First-principles data

Y6H8Se5 (R3m) by r2SCAN+rVV10 -> mean atomic volume 15.6 Å³/atom
SnSi4O(AsO4)6 (R-3) by r2SCAN -> E_f -1.86 eV per atom
claudetite II (As2O3) by r2SCAN -> magnetic moment 0.00 μ_B/atom
CrOBr (Pmmn), compare: mixture by RPBE against the same mixture -> energy above the competing-phase mixture (RPBE) 48 meV per atom
MoS2 with 15% WS2, doped with 10^17.85 cm⁻³ P, grown at 650 °C with anion share 0.7 by VASP (PBEsol with hybrid band edges) -> log10 p (cm^-3) 16.37, common logarithm of the solubility per cubic centimeter 16.81, supersaturation (μ − μ_sat) 0.328 eV
Si: silicon with 2 C, 1 Ge and 1 H added, and 1 Si removed, in charge state −1, structure df4eec by our DFT code (PBEsol) -> total energy change from the initial state -0.66 eV
Ru2VSi (P4/mmm) by r2SCAN -> highest magnetic moment on any atom 1.07 μB, J_s 0.00 T, Fermi-level spin polarization magnitude 0.0 %, energetic preference for ferromagnetism over the lowest-lying alternative ordering -4.8 meV per magnetic atom
⅓ As + ⅓ CH3 + ⅓ Sb on Si(111) at +1.4% strain by PBEsol -> ΔE of the grafting reaction -0.312 eV per site
Sr2PCl (I4_1/amd) by r2SCAN+rVV10 -> mass per unit volume 3.44 g/cm3, cohesive energy 4.18 eV per atom
ErScCl6 (R-3) by HSE06 (remark: 4f levels left out) -> calculated band gap E_g 5.11 eV
monoclinic ZnWO4 by HSE06 -> calculated band gap E_g 4.40 eV
K3ZnF5 (P4/mmm) by r2SCAN -> calculated band gap E_g 5.03 eV
GaSb with Zn impurities at 10^20.15 cm⁻³, grown at 700 °C under conditions corresponding to 1 on a scale from anion-poor (0) to anion-rich (1) by our DFT code (r2SCAN) -> log10 p (cm^-3) 20.15, log₁₀(compensating charge density/cm⁻³) 16.41, supersaturation (μ − μ_sat) -0.510 eV
silicon (111) surface strained by −1% with chlorine on two thirds of its sites and CN on the rest by VASP (PBE) -> ΔE of the grafting reaction -0.383 eV per site, ionization potential (IP) 6.80 eV, electron affinity (EA) 6.32 eV
BiHgZnO3 (P2/m) by r2SCAN+rVV10 -> E_f -1.15 eV per atom
CaAlSiN3 (Cc) by HSE06 -> calculated min. direct gap 4.76 eV; vs lab value: CaAlSiN3 (alloy, Cmc21): band gap 5.0 eV